Computed values

Calculations on a sheet of SrFI (P4/nmm) (1 layer) with PBE+D3(BJ) yield an ionization potential of 6.72 eV. Calculations on Ta6C2N (P312) with r²SCAN yield an enthalpy of formation of -0.80 eV atom⁻¹. Calculations on a nanosheet of WMoTe₄ (Pmn2₁) (4 layers) with PBE+D3(BJ) yield an electron work function of 4.38 eV. Calculations on neutral antisite Ge on the Si sublattice (site 7 of 7) in Si₇Ge (Cm) (32-atom cell, Si-rich) with r²SCAN yield a formation energy E_f of -0.15 eV. With r2SCAN+rVV10+SOC, we obtain for As at the Te position in TlGaSeTe (P6̄m2) (1 in 8) (remark: doubtful: it includes the strain energy of another functional's geometry) a substitution energy E_sub of 0.88 eV. Calculations on CoC₂N₂S₂ (C2/m) with rVV10 yield a lattice parameter a of 10.29 angstrom, a b lattice parameter of 3.650 angstrom and a unit-cell edge length c of 5.943 angstrom. As measured, it has a = 10.612, b = 3.709, c = 6.14 Å (1.5 K, neutron powder diffraction, on the paper's own axes). With GGA-PBEsol, we obtain for hexagonal diamond tin an electronic density of states near the Fermi level (within about 0.4 eV) of 0.104 states/eV per atom. Calculations on a nanosheet of Mo₃WS₄Se₄ with revPBE (remark: doubtful: it includes the strain energy of another functional's geometry) yield an alloy formation energy referenced to the corresponding WSSe and MoSSe sheets of -1.625 meV per atom. With LAK, we obtain for HfZrSi₂O₈ (Imm2) a calculated E_gap of 3.75 eV. Calculations on a nanosheet of 1T-SnSSe (5 layers) with PBE+D3(BJ) (remark: doubtful) yield an electron affinity (EA) of 5.02 eV. Calculations on CaF2-type cobalt disilicide(111) surface (9.2 Å film) with GGA-PBE (remark: doubtful: it includes the strain energy of another functional's geometry) yield a surface formation energy of 1.49 J/m². Calculations on the (110) surface plane of zinc germanate (Zn₂GeO₄) (I4̄2d) (5.0 Å film) with PET-OMAD-S (machine-learned potential) yield a surface formation energy of 0.80 J/m².